Calculations on trigonal LaYO3 (lanthanum yttrium oxide) (P3m1, trigonal) with GW (G0W0@PBE) yield a calculated bandgap energy of 5.91 eV. Calculations on WZ gallium arsenide (+2.4% uniaxial strain parallel to [0001]) with MS2 yield an average volume per atom of 23.3 Å^3/atom. In experiments on unstrained GaAs (F-43m), the volume is 22.59 Å³/atom (diffraction). Calculations on hexagonal BP (boron phosphide) (P-6m2, hexagonal) with GFN1-xTB (tight binding) yield a shear modulus (VRH average) of 37.34 GPa, a VRH Young's modulus of 96.17 GPa, an elastic stiffness c11 of 411.6 GPa, an elastic stiffness c12 of 155.6 GPa, an elastic stiffness c13 of 2.32 GPa and an elastic stiffness c33 of 22.82 GPa. When BP (F-43m) is measured, the shear modulus is 157 GPa (polycrystal, derived from nanoindentation modulus and X-ray bulk modulus) and the Young's modulus is 324 GPa. Calculations on monoclinic Hf2ZrTiO8 (Pm, monoclinic) ((001) in-plane biaxial strain of -1.6%) with PET-MAD-S 1.6 (machine-learned potential) yield an average volume per atom of 11.1 Å^3/atom.